Computed values

Q: What does r²SCAN+D3(BJ) give for Au2Bi2ZrO4Se2 (space group I4/mmm)?
A: The calculated density is 10.32 g/cc, the mean nearest-neighbour (NN) spacing is 2.454 Å, the unit-cell edge length a is 3.808 Å, the c is 24.96 Å and the average Au-site bond length (8 nearest neighbors) is 2.756 Å.

Task: estimate the HSE06 hybrid DFT result for InBiNb2O8 (space group I-4).
Answer: calculated band-gap energy 2.91 eV

Task: estimate the evGW0@r²SCAN result for α-perfluoromethane (space group C2/c, No. 15) (+1.5% biaxial strain in the (001) plane).
Answer: calculated minimum direct energy gap 15.22 eV

Q: What does r2SCAN meta-GGA give for Ba3NiNb2O9 (space group P-3m1) (-2.25% uniaxial strain along [11-20])?
A: The largest atomic spin magnetic moment is 1.683 Bohr magnetons, the total energy per atom referenced to zero strain is 5.199 meV per atom and the applied uniaxial stress (σ > 0 for tension) is -5.313 GPa.
Experiment gives unstrained Ba3NiNb2O9 (P-3m1) an ordered moment of 1.81 μB (for Ni, 2 K, neutron powder diffraction).